DFT-PBEsol run on wurtzite ZnSe (P6₃mc), (112̄0) slab, 6.0 Å film finished: specific surface energy = 0.40 J/m² [observed: ZnSe (F-43m): surface energy = 0.6 J/m² ((110) face, fracture energy, fracture experiments)]
PET-OMat-S (machine-learned potential) run on Pt2SiGe (Pmc21) finished: V/N = 16.1 A^3/atom
HSE06@PBE run on anatase-type ZrO2 (I41/amd), (110) surface, 4.2 Å film finished: computed band gap = 4.73 eV [observed: ZrO2 (phase not stated): band gap = 5.8 eV (gate oxide)]
HSE06+D3(BJ)-ATM run on W₃Te₂Se₄, two-dimensional structure finished: conduction band minimum below the vacuum level = 3.27 eV
DFT-r2SCAN run on rhombohedral Ta₂V₃Mn (R3̄m), Fe on the vanadium site, 1 in 12 (remark: doubtful: it includes the strain energy of another functional's geometry) finished: energy of substitution = 0.63 eV
DFT-PBE run on hexagonal MoRu (P6̄m2), (112̄0) slab, 8.3 Å film finished: E_vac − EF = 4.16 eV
DFT-PBEsol run on monoclinic Zn₂HfSnO₆ (P2₁/c) finished: cell parameter a = 5.306 Å, b lattice parameter = 5.353 Å, cell parameter along the c axis = 9.433 Å, theoretical density = 7.834 g/cm³, nearest-neighbor distance averaged over all atoms = 2.020 Å, conventional unit-cell parameter β = 124.0 °
HSE06@PBE run on AlAs finished: computed band gap = 2.09 eV [observed: band gap = 2.2 eV (zinc blende, 300 K)]
SevenNet-l3i5 (machine-learned potential) run on triclinic SbI₃Cl₃F₅ (P1) (remark: doubtful: it includes the strain energy of another functional's geometry) finished: SbI₃Cl₈–SbI₃F₈ mixing energy (P1̄ endmembers as reference) = 43.71 meV/atom
DFT-PBE run on cubic AgCuNiAl (F4̄3m), Pb on the Al site, 1 in 8 finished: cell parameter a = 6.073 Å, average nearest-neighbor distance at the 8-coordinate dopant site = 2.751 Å, relative variation of the volume per atom = 2.897 %
PET-OMAD-S (machine-learned potential) run on trigonal Ge₃SSeTe (P3m1) finished: V/N = 22.4 A^3/atom
PBE+D3(BJ) run on wurtzite CdTe (P6₃mc), (112̄0) slab, 9.4 Å film finished: conduction band minimum below the vacuum level = 3.78 eV [observed: CdTe (zinc blende, F-43m): electron affinity = 4.3 eV]
PET-OMAD-S (machine-learned potential) run on rhombohedral ordered GaP₀.₅Sb₀.₅ (R3m), (112̄0) slab, 8.1 Å film finished: specific surface energy = 0.53 J/m²
DFT-PBE run on beta-Ga₂Se₃ (Cc) finished: V/N = 26.2 A^3/atom [observed: volume = 24.56 Å³/atom (diffraction)]
DFT-PBEsol run on rhombohedral ordered MgS₀.₅Se₀.₅ (R3̄m), As on the S site, 1 in 8 (remark: doubtful: the moment doesn't fit the electron count, so bands are partly filled on this k-mesh) finished: total spin magnetic moment of the cell = 0.867 μ_B, max. atomic spin moment ms = 0.212 μ_B
DFT-PBEsol run on tetragonal Y₂ScInN₄ (P4mm), (110) slab, 11.9 Å film finished: conduction band minimum below the vacuum level = 2.62 eV
DFT-PBE run on Ru2GaAl (P4/mmm), (110) surface, 8.4 Å film finished: D(E) averaged from about 0.2 eV below to about 0.2 eV above EF = 0.968 states/eV per atom
PET-OMat-S (machine-learned potential) run on Si3CGe2 (P3m1) finished: E_f = 0.32 eV atom⁻¹
PBE+D3(BJ) run on monoclinic SnPtS₂Se₂ (C2/m) finished: lowest ω_opt(Γ) (< 0 if imaginary) = 80.58 cm^-1
r²SCAN+D3(BJ) run on tetragonal CaBe₂Ge₂ (P4/nmm), (100) slab, 6.0 Å film finished: E_vac − EF = 4.24 eV
vdW-DF2 run on graphite (C) (P6₃/mmc), two-dimensional structure, 4 layers (remark: doubtful) finished: E_vac − EF = 4.55 eV [observed: C (graphene, P63/mmc): work function = 4.5 eV (monolayer, UPS)]
DFT-PBEsol run on K2NiF4-type Sr₂CrO₄, (001) slab, 6.3 Å film finished: D(E) averaged from about 0.2 eV below to about 0.2 eV above EF = 0.421 states/eV per atom, spin polarization P close to the Fermi level = 91.96 %, max. atomic spin moment ms = 1.470 μ_B
DFT-PBEsol run on tetragonal ordered Hf₀.₅Zr₀.₅N (P4/mmm), vanadium on the Hf site, 1 in 8 finished: cell parameter a = 3.185 Å, cell parameter along the c axis = 4.505 Å, average nearest-neighbor distance at the 6-coordinate dopant site = 2.252 Å, relative variation of the volume per atom = -1.172 %
PET-OMat-S (machine-learned potential) run on hexagonal Mo₃TlTe₃ (P6₃/m), neutral C at an interstitial site, 28-atom cell, from the pure elements finished: E_f = 1.32 eV
DFT-PBEsol run on rhombohedral ZnTlGaO₄ (R3m), neutral Tl vacancy defect, 28-atom cell finished: computed largest spacing between adjacent energy levels near the Fermi level = 0.675 eV, computed occupied-unoccupied gap = 0.000 eV
DFT-PBEsol run on Hf3ZrC2N2 (Pm) finished: cell parameter a = 5.593 Å, b lattice parameter = 3.231 Å, cell parameter along the c axis = 5.594 Å
PET-OMAD-S (machine-learned potential) run on Sn₈TeS₃Se₄, two-dimensional structure finished: E_f = -0.34 eV atom⁻¹
PET-MAD-S 1.6+D3(BJ) (machine-learned potential) run on 3R-MoS₂ (R3m), two-dimensional structure, 2 layers finished: cleaving energy = 0.51 J/m²
PET-OMat-S (machine-learned potential) run on corundum-type In₂O₃ (R3̄c) finished: V/N = 13.3 A^3/atom [observed: volume = 12.61 Å³/atom (diffraction)]
DFT-PBE run on monoclinic MgV₂O₆ (C2/m), neutral Mg-on-vanadium antisite, 27-atom cell, from the pure elements finished: E_f = 6.90 eV
r²SCAN+D3(BJ) run on hexagonal WSSe (P6̄m2), neutral S vacancy defect (site 2 of 2), 48-atom cell finished: mean radial displacement of the defect's first coordination shell (positive outward) = -0.041 Å, largest displacement of a host atom = 0.042 Å
DFT-PBE run on orthorhombic NbMo (Cmmm), (100) slab, 4.8 Å film finished: computed band gap = 0.00 eV